[MEAM (force field)] fcc aluminium, -1% biaxial strain parallel to (001): V/N = 16 Å³ per atom [measured: unstrained Al (Fm-3m): volume 16.60 Å³/atom (diffraction)]
[PBEsol] elemental selenium [Pbam]: V/N = 22 Å³ per atom [measured: Se (P21/c): volume 28.47 Å³/atom (173 K, diffraction)]
[r2SCAN+rVV10] cubic strontium titanium trioxide [Pm3̄m], +0.8% [110] uniaxial strain: V/N = 12 Å³ per atom [measured: unstrained SrTiO3 (Pm-3m): volume 11.91 Å³/atom (diffraction)]
[LDA+U] SrPbTiSnO₆ [Pmmm]: V/N = 13 Å³ per atom
[PBE+D3] MgAl₂N₂ [R3̄m]: V/N = 11 Å³ per atom
[vdW-DF-cx] 3R-niobium(IV) sulfide: V/N = 19 Å³ per atom
[LDA] MnNiP [P6̄2m], -1.5% biaxial strain parallel to (0001): V/N = 10 Å³ per atom
[PBEsol] 4H-metallic silver: V/N = 17 Å³ per atom [measured: volume 18.04 Å³/atom (diffraction)]
[LDA] MoSn₂Te₆ [R3̄]: V/N = 29 Å³ per atom
[PET-OMat-S (machine-learned potential)] Si₅C₃ [Cm], -0.8% biaxial strain parallel to (001): V/N = 13 Å³ per atom
[PBEsol] LaYIn₂O₆ [P3m1], at 9 GPa: V/N = 13 Å³ per atom
[r2SCAN+SOC] In₂Ga₃Sb₅ [C2]: V/N = 31 Å³ per atom
[MACE-MPA-0+D3(BJ) (machine-learned potential)] LiZnBiS₄ [I4̄], at 0.5 GPa (remark: doubtful: it relaxed to a cell whose proportions differ from the given one's by over 8%): V/N = 22 Å³ per atom
[SevenNet-l3i5 (machine-learned potential)] Sn₇Si₅ [P3m1], -2.4% [112̄0] uniaxial strain: V/N = 29 Å³ per atom
[PBEsol] tistarite (dititanium trioxide): V/N = 10 Å³ per atom [measured: volume 10.53 Å³/atom (diffraction)]
[PBEsol] CdZn2S2Te [P3m1], -0.5% biaxial strain in the (11-20) plane: V/N = 24 Å³ per atom